First-principles data

At the GGA-PBEsol level, CuAu-ordered GaAlAs2 (P-4m2) (at 3 GPa) shows a lowest ω_opt(Γ) (< 0 if imaginary) of 75.49 cm^-1, a lattice thermal conductivity at 300 K, averaged over x, y and z of 37.22 W m-1 K-1, a lattice thermal conductivity κ_⊥ (normal to c) at 300 K of 38.89 W m-1 K-1, a κ_L along the c axis at 300 K of 33.87 W m-1 K-1 and a κ_l,avg (300 K, no isotope scattering) of 37.70 W m-1 K-1. In experiments on Al0.5Ga0.5As (alloy, F-43m) at ambient pressure, the thermal conductivity is 11 W/(m K) (alloy).

According to SevenNet-l3i5 (machine-learned potential), YMoSi (P4/nmm) (remark: without LO-TO splitting) has a top zone-centre optical mode of 306 cm^-1.

At the r²SCAN level, Pb2CdSnSe4 (No. 160) (uniaxial strain ∥ [0001]: +0.8%) shows an average volume per atom of 27 Å³/atom.

At the GGA-PBEsol level, SrBi2O6 (No. 162) (at 12 GPa) shows a static dielectric constant κ of 13.

At the GGA-PBEsol level, BaLaNi2P2 (No. 164) shows a bulk modulus of 94 GPa.

At the GGA-PBEsol level, CuGaSn (No. 69) shows a DOS within ~0.2 eV of E_F of 0.380 states/eV per atom, an isotropic shear modulus μ (Hill approximation) of 16.22 GPa, an E_VRH of 45.61 GPa, a Drude ħω_p (rms average over x, y and z) of 8.238 eV, a ρ_0λ averaged over transport directions of 8.456 10⁻¹⁶ Ω m² and an isotropic Poisson ratio (VRH) of 0.406.

At the r²SCAN level, alpha-stannous sulfide (No. 62) ((001) biaxial strain, ε = -3%) shows an average volume per atom of 25 Å³/atom. Measurements on unstrained SnS (Pnma) find a volume of 24.19 Å³/atom (diffraction).

According to vdW-DF-C09, ordered Zr0.5Ti0.5PdCuAl (No. 115) (remark: doubtful: it includes the strain energy of another functional's geometry) has a formation energy from the elements of -0.6 eV/atom.